{"compound": "Al2CdGa2MgO8", "space_group": "Imm2, no. 44", "method": "DFT-PBEsol", "density [g/cm³]": 5.186, "mean distance to the nearest neighbour [Å]": 1.953, "lattice constant a [Å]": 5.857, "lattice constant b [Å]": 5.971, "lattice constant c [Å]": 8.390, "mean distance from Ga to its 6 nearest neighbours [Å]": 2.003}
{"compound": "AlGa7Pt4", "space_group": "P-43m, no. 215", "method": "DFT-PBEsol", "density [g/cm³]": 10.40, "mean distance to the nearest neighbour [Å]": 2.554, "lattice constant a [Å]": 5.913, "mean distance from Ga to its 4 nearest neighbours [Å]": 2.563, "mean distance from Al to its 4 nearest neighbours [Å]": 2.542}
{"compound": "Al3As2Sb", "space_group": "I-4m2, no. 119", "method": "DFT-PBEsol", "density [g/cm³]": 3.912, "mean distance to the nearest neighbour [Å]": 2.509, "mean distance from Al to its 4 nearest neighbours [Å]": 2.532}
{"compound": "Nb3In", "space_group": "Pm-3n", "method": "DFT-r2SCAN", "density [g/cm³]": 8.743, "mean distance to the nearest neighbour [Å]": 2.732, "lattice constant a [Å]": 5.307, "mean distance from In to its 12 nearest neighbours [Å]": 2.967, "measured": "a = 5.303 Å (A15, high-pressure phase)"}
{"compound": "Ti2WSi3Ge3", "space_group": "C2", "method": "DFT-r2SCAN", "density [g/cm³]": 7.364, "mean distance to the nearest neighbour [Å]": 2.583, "lattice constant a [Å]": 4.791, "lattice constant b [Å]": 8.301, "lattice constant c [Å]": 6.598, "β of the conventional cell [°]": 90.14}
{"compound": "ZnCdSe2", "space_group": "P-4m2", "method": "PBE+D3(BJ)", "density [g/cm³]": 6.048, "mean distance to the nearest neighbour [Å]": 2.636, "mean distance from Zn to its 4 nearest neighbours [Å]": 2.636, "mean distance from Cd to its 4 nearest neighbours [Å]": 2.636}
{"compound": "ilmenite-type LiNbO3", "space_group": "R-3", "method": "DFT-PBEsol", "density [g/cm³]": 4.456, "mean distance to the nearest neighbour [Å]": 1.936, "lattice constant a [Å]": 5.193, "lattice constant c [Å]": 14.16, "mean distance from Li to its 6 nearest neighbours [Å]": 2.185, "measured": "a = 5.212, c = 14.356 Å (powder, Powder X-ray Rietveld refinement); LiNbO3 (R3c): density = 4.63 g/cm³ (single crystal)"}
{"compound": "CdMgO2", "space_group": "P3m1, no. 156", "method": "DFT-PBEsol", "density [g/cm³]": 4.993, "mean distance to the nearest neighbour [Å]": 2.026, "mean distance from Cd to its 4 nearest neighbours [Å]": 2.173, "mean distance from Mg to its 4 nearest neighbours [Å]": 2.015}
{"compound": "MoTa3", "space_group": "Fm-3m, no. 225", "method": "DFT-PBEsol", "density [g/cm³]": 15.62, "mean distance to the nearest neighbour [Å]": 2.804, "lattice constant a [Å]": 6.476, "mean distance from Mo to its 8 nearest neighbours [Å]": 2.804, "mean distance from Ta to its 8 nearest neighbours [Å]": 2.804}
{"compound": "Cs2MnH6", "space_group": "Fm-3m", "method": "DFT-PBEsol", "density [g/cm³]": 3.158, "mean distance to the nearest neighbour [Å]": 1.986, "lattice constant a [Å]": 8.825, "mean distance from H to its nearest neighbour [Å]": 1.648}
{"compound": "Al2Ru3SiW3", "space_group": "P-6, no. 174", "method": "DFT-PBE", "density [g/cm³]": 11.64, "mean distance to the nearest neighbour [Å]": 2.469, "lattice constant a [Å]": 6.183, "lattice constant c [Å]": 4.038, "mean distance from Si to its 3 nearest neighbours [Å]": 2.313, "mean distance from Al to its 3 nearest neighbours [Å]": 2.467}
{"compound": "Pd3PtSe4S4", "space_group": "P-1", "method": "DFT-PBEsol", "density [g/cm³]": 6.431, "mean distance to the nearest neighbour [Å]": 2.280, "lattice constant a [Å]": 5.569, "lattice constant b [Å]": 5.650, "lattice constant c [Å]": 7.866, "mean distance from Pd to its 4 nearest neighbours [Å]": 2.376}
{"compound": "Si3Sn", "space_group": "C2/m, no. 12", "method": "DFT-r2SCAN", "density [g/cm³]": 3.620, "mean distance to the nearest neighbour [Å]": 2.411, "lattice constant a [Å]": 8.069, "lattice constant b [Å]": 8.103, "lattice constant c [Å]": 6.955, "β of the conventional cell [°]": 125.0}
{"compound": "OS3Zn4", "space_group": "P-43m, no. 215", "method": "DFT-PBE", "density [g/cm³]": 4.322, "mean distance to the nearest neighbour [Å]": 2.173, "lattice constant a [Å]": 5.236, "mean distance from O to its 4 nearest neighbours [Å]": 2.074, "mean distance from S to its 4 nearest neighbours [Å]": 2.339}
{"compound": "Cd2S3Zn", "space_group": "Cmc21, no. 36", "method": "DFT-PBEsol", "density [g/cm³]": 4.695, "mean distance to the nearest neighbour [Å]": 2.389, "lattice constant a [Å]": 12.04, "lattice constant b [Å]": 6.954, "lattice constant c [Å]": 6.529, "mean distance from Zn to its 4 nearest neighbours [Å]": 2.325}
{"compound": "HfN4Ti5Zr2", "space_group": "Amm2, no. 38", "method": "DFT-PBEsol", "density [g/cm³]": 6.811, "mean distance to the nearest neighbour [Å]": 2.106, "lattice constant a [Å]": 6.208, "lattice constant b [Å]": 6.945, "lattice constant c [Å]": 7.422, "mean distance from Zr to its 3 nearest neighbours [Å]": 2.208}
{"compound": "HfZr3Si3Ge", "space_group": "Pm", "method": "DFT-r2SCAN", "density [g/cm³]": 7.121, "mean distance to the nearest neighbour [Å]": 2.616, "lattice constant a [Å]": 5.317, "lattice constant b [Å]": 3.812, "lattice constant c [Å]": 7.008, "β of the conventional cell [°]": 90.02}
{"compound": "Cd3Te4Zn", "space_group": "P-43m, no. 215", "method": "DFT (LDA)", "density [g/cm³]": 6.013, "mean distance to the nearest neighbour [Å]": 2.679, "lattice constant a [Å]": 6.317, "mean distance from Zn to its 4 nearest neighbours [Å]": 2.621, "mean distance from Cd to its 4 nearest neighbours [Å]": 2.776}
{"compound": "BaCINS", "space_group": "P21/m, no. 11", "method": "DFT-PBEsol", "density [g/cm³]": 4.129, "mean distance to the nearest neighbour [Å]": 2.066, "lattice constant a [Å]": 6.131, "lattice constant b [Å]": 4.689, "lattice constant c [Å]": 9.075, "β of the conventional cell [°]": 96.44}
{"compound": "Cu3NbS3Se", "space_group": "R3m, no. 160", "method": "DFT-PBE", "density [g/cm³]": 4.375, "mean distance to the nearest neighbour [Å]": 2.348, "lattice constant a [Å]": 7.973, "lattice constant c [Å]": 9.488, "mean distance from S to its 4 nearest neighbours [Å]": 2.352, "mean distance from Se to its 4 nearest neighbours [Å]": 2.496}
{"compound": "NaHg2SI", "space_group": "P4/mmm", "method": "DFT-PBE", "density [g/cm³]": 6.093, "mean distance to the nearest neighbour [Å]": 2.907, "lattice constant a [Å]": 5.308, "lattice constant c [Å]": 5.641, "mean distance from Na to its 2 nearest neighbours [Å]": 2.821, "mean distance from Hg to its 2 nearest neighbours [Å]": 2.654}
{"compound": "Ge2HfSi2Ti3", "space_group": "Fmmm, no. 69", "method": "DFT-PBE", "density [g/cm³]": 6.693, "mean distance to the nearest neighbour [Å]": 2.663, "lattice constant a [Å]": 7.456, "lattice constant b [Å]": 7.609, "lattice constant c [Å]": 9.157, "mean distance from Ti to its 12 nearest neighbours [Å]": 2.864}
{"compound": "MgO2Zn", "space_group": "Cm, no. 8", "method": "DFT-PBE", "density [g/cm³]": 4.115, "mean distance to the nearest neighbour [Å]": 1.989, "lattice constant a [Å]": 5.699, "lattice constant b [Å]": 9.870, "lattice constant c [Å]": 5.238, "β of the conventional cell [°]": 90.00}
{"compound": "Ge2LiN6NaSi2", "space_group": "Cm, no. 8", "method": "DFT-PBE", "density [g/cm³]": 3.857, "mean distance to the nearest neighbour [Å]": 1.831, "lattice constant a [Å]": 5.609, "lattice constant b [Å]": 9.649, "lattice constant c [Å]": 5.019, "β of the conventional cell [°]": 90.08}
{"compound": "GeNi4Si2SnTi4", "space_group": "Pm, no. 6", "method": "DFT-PBEsol", "density [g/cm³]": 6.745, "mean distance to the nearest neighbour [Å]": 2.408, "lattice constant a [Å]": 6.285, "lattice constant b [Å]": 3.723, "lattice constant c [Å]": 7.090, "β of the conventional cell [°]": 90.58}
{"compound": "GeO4Si", "space_group": "P21/c, no. 14", "method": "DFT-PBE", "density [g/cm³]": 5.526, "mean distance to the nearest neighbour [Å]": 1.829, "lattice constant a [Å]": 4.633, "lattice constant b [Å]": 4.612, "lattice constant c [Å]": 4.636, "β of the conventional cell [°]": 92.31}
{"compound": "La4ZrSi2O12", "space_group": "R-3", "method": "DFT-r2SCAN", "density [g/cm³]": 6.615, "mean distance to the nearest neighbour [Å]": 1.962, "lattice constant a [Å]": 5.420, "lattice constant c [Å]": 26.50, "mean distance from Zr to its 6 nearest neighbours [Å]": 2.063, "mean distance from Si to its 6 nearest neighbours [Å]": 1.813}
{"compound": "B4ScY", "space_group": "Pmmm, no. 47", "method": "DFT-r2SCAN", "density [g/cm³]": 4.393, "mean distance to the nearest neighbour [Å]": 2.087, "mean distance from Sc to its 12 nearest neighbours [Å]": 2.606, "mean distance from Y to its 12 nearest neighbours [Å]": 2.653}
{"compound": "Al4As3P", "space_group": "P-43m, no. 215", "method": "DFT-PBE", "density [g/cm³]": 3.306, "mean distance to the nearest neighbour [Å]": 2.434, "lattice constant a [Å]": 5.674, "mean distance from P to its 4 nearest neighbours [Å]": 2.411, "mean distance from As to its 4 nearest neighbours [Å]": 2.472}
{"compound": "AsK4Li2P", "space_group": "Amm2, no. 38", "method": "DFT-PBE", "density [g/cm³]": 1.923, "mean distance to the nearest neighbour [Å]": 2.898, "lattice constant a [Å]": 5.935, "lattice constant b [Å]": 10.03, "lattice constant c [Å]": 8.014, "mean distance from As to its 2 nearest neighbours [Å]": 2.490}
{"compound": "O12Sn3Sr4Zr", "space_group": "P4/m, no. 83", "method": "DFT-PBE", "density [g/cm³]": 5.946, "mean distance to the nearest neighbour [Å]": 2.183, "lattice constant a [Å]": 5.762, "lattice constant c [Å]": 8.327, "mean distance from Sn to its 6 nearest neighbours [Å]": 2.081, "mean distance from Zr to its 6 nearest neighbours [Å]": 2.092}
{"compound": "As4Cu3NiSr2", "space_group": "C222, no. 21", "method": "DFT-PBE", "density [g/cm³]": 6.303, "mean distance to the nearest neighbour [Å]": 2.608, "lattice constant a [Å]": 5.945, "lattice constant b [Å]": 10.79, "lattice constant c [Å]": 5.948, "mean distance from Ni to its 4 nearest neighbours [Å]": 2.424}